Calculated properties

| formula | space group | system | functional | remark | result | lab value |
|---|---|---|---|---|---|---|
| tetragonal ordered Ba0.5Sr0.5HfO3 | No. 125 | - | DFT-LDA | doubtful: it includes the strain energy of another functional's geometry | ΔH_f -3.69 eV/atom | - |
| cubic FeN | No. 225 | - | DFT (PBEsol) | not the ground state; doubtful | net magnetization 1.09 μB per atom | - |
| 12R-PbI2 | No. 166 | - | optB88-vdW | - | mean atomic volume 43.0 Å^3/atom | volume 41.84 Å³/atom (diffraction) |
| monoclinic ordered Zn0.75Hg0.25S0.5Se0.5 | No. 8 | - | Stillinger-Weber (force field) | without LO-TO splitting | ω_max(Γ) 434 1/cm | - |
| monoclinic Al2NP | No. 8 | - | DFT (PBE) | - | CBM effective mass 0.25 m₀ | - |
| half-Heusler NbFeBi | F-43m | - | HSE06 hybrid DFT | - | theoretical energy gap 1.30 eV | - |
| orthorhombic LaHfCoAu | No. 38 | - | AM05 | doubtful: it includes the strain energy of another functional's geometry | ΔH_f -0.27 eV/atom | - |
| double perovskite Cs2AgInBr6 | - | 1.5 GPa | PBE0 | - | theoretical energy gap 1.84 eV | Cs2AgInBr6 (Fm-3m) at ambient pressure: optical gap 2.36 eV (powder, diffuse reflectance) |
| γ-InSe | - | - | PBEsol+D3(BJ) | - | theoretical minimum direct band gap 0.193 eV | smallest direct gap 1.35 eV (rhombohedral) |
| hexagonal Hf3Ti2Si3 | No. 193 | - | PET-OMAD-S (machine-learned potential) | - | bulk modulus B 132 GPa | - |
| orthorhombic InAlAsBi | No. 25 | - | DFT (PBEsol) | - | mean atomic volume 29.8 Å^3/atom | - |
| Ta3VSe10 | Amm2 | - | DFT (PBEsol) | - | mass per unit volume 5.266 g/cm^3; average nearest-neighbor distance 2.361 Å; a 8.592 Å; b-axis length 8.616 Å; c-axis length 11.79 Å; first-shell ⟨d⟩ at the Se site 2.445 Å | - |